Simulation summary

the FeLiO3 (100) surface (space group Pnna) (9.5 Å thick layer) was studied in PBEsol (remark: not the ground state), where its work function Φ equals 6.5 eV.
Within HSE06, the (10-11) surface of Fe3AlGe (space group R-3m) (16.8 Å film) (remark: doubtful) is found to have a work function Φ of 4.3 eV.
the AlGa2Ru3 (100) surface (space group Cmmm) (8.4 Å thick layer) was studied in r²SCAN, where its work function Φ equals 4.7 eV.
Within r²SCAN, the GaPd2Y (100) surface (space group Pnma) (7.3 Å thick layer) is found to have a work function Φ of 4.3 eV.
the Ni2Nb2GeSi (010) surface (space group Pmc2_1) (14.2 Å thick layer) was studied in HSE12, where its work function Φ equals 4.1 eV.
the Ga6Hf10C (10-11) surface (space group P-31m) (8.7 Å thick layer) was studied in r2SCAN+SOC, where its work function Φ equals 3.6 eV.
Within LDA, the (110) surface of Au (space group C2/m) (9.9 Å film) (remark: doubtful) is found to have a work function Φ of 5.7 eV. Measurements on Au (fcc, Fm-3m) find a work function of 5.37 eV ((110) face).
the NaO3 (010) surface (space group Imm2) (16.2 Å thick layer) was studied in r²SCAN, where its work function Φ equals 5.5 eV.
A (001) film of Mn4GeS8 (with a thickness of about 14 Å, orientation given in the ordered crystal's own axes) was studied in PBEsol, where its work function Φ equals 5.0 eV.
the CaGe3 (101) surface (space group I4/mmm) (12.6 Å thick layer) was studied in r²SCAN, where its work function Φ equals 4.2 eV.
Within PBEsol+SOC, a (0001) film of Ag2Pt3 (thickness of about 12 Å, with substitution of the outermost Pt by Ni) is found to have a work function Φ of 5.0 eV.
Within PBEsol, a (100) film of Ni2PtCo3 (thickness: approx. 11 Å, indexing: ordered cell, substitution: Pd for outermost Ni) is found to have a work function Φ of 4.7 eV.
Within PBEsol, the (100) surface of TlCuF3 (space group I4/mcm) (8.9 Å film) is found to have a work function Φ of 6.3 eV.
the Mn4NbP2 (001) surface (space group P4_2/mnm) (5.4 Å thick layer) was studied in HISS, where its work function Φ equals 3.8 eV.
the In5ZnMg4 (110) surface (space group P4/mmm) (8.9 Å thick layer) was studied in LDA, where its work function Φ equals 4.2 eV.
A (100) film of Pt2Pd3Zn2 (about 13 Å thick (on the ordered crystal's own axes), with Ni for the outermost Pd) was studied in r²SCAN (remark: doubtful), where its work function Φ equals 4.6 eV.
the AlCuMg2 (110) surface (space group P4mm) (6.4 Å thick layer) was studied in r²SCAN, where its work function Φ equals 4.0 eV.
Within PBEsol, a (100) film of NiPtFeMo (thickness of about 7 Å, with substitution of the outermost Fe by Cr) is found to have a work function Φ of 4.7 eV.
the Co2MgB2 (100) surface (space group I4/mmm) (6.9 Å thick layer) was studied in r²SCAN, where its work function Φ equals 4.5 eV.
Within r2SCAN+SOC, the Sc3GeN (100) surface (space group P4/mbm) (9.1 Å thick layer) is found to have a work function Φ of 2.6 eV.
the Au6Zr2Sc (010) surface (space group C2/m) (7.7 Å thick layer) was studied in r²SCAN, where its work function Φ equals 4.4 eV.
Within LDA, the Co3MoSi5 (11-20) surface (space group P3m1) (5.7 Å thick layer) is found to have a work function Φ of 5.0 eV.
A (110) film of WFe5Si4 (thickness: approx. 8 Å, indexing: ordered cell, substitution: Os for outermost Fe) was studied in PBEsol, where its work function Φ equals 5.0 eV.
the Ti2Te (100) surface (space group I4/mmm) (8.7 Å thick layer) was studied in HSE06, where its work function Φ equals 3.7 eV.
the BiNb5 (100) surface (space group Cmmm) (4.6 Å thick layer) was studied in AM05, where its work function Φ equals 3.9 eV.
A (110) film of ZnW2Ti3 (~9 Å thick) was studied in HSEsol, where its work function Φ equals 4.9 eV.
Within AM05, the NiPt4Co (110) surface (space group P4/mmm) (5.7 Å thick layer) is found to have a work function Φ of 5.3 eV.
the MoTi3Si4 (010) surface (space group Cmc2_1) (9.9 Å thick layer) was studied in WC, where its work function Φ equals 4.0 eV.
the Al2CoHf (001) surface (space group Cmcm) (6.6 Å thick layer) was studied in mBEEF, where its work function Φ equals 4.0 eV.
The (101) surface of TaPt (space group P4/mmm) (13.8 Å film) was studied in HSE06, where its work function Φ equals 4.9 eV.
the Cu3AgCo3 (11-20) surface (space group R3m) (6.4 Å thick layer) was studied in LDA, where its work function Φ equals 4.4 eV.
Within r²SCAN, the Ni2CaP4 (010) surface (space group Fddd) (4.6 Å thick layer) is found to have a work function Φ of 4.1 eV.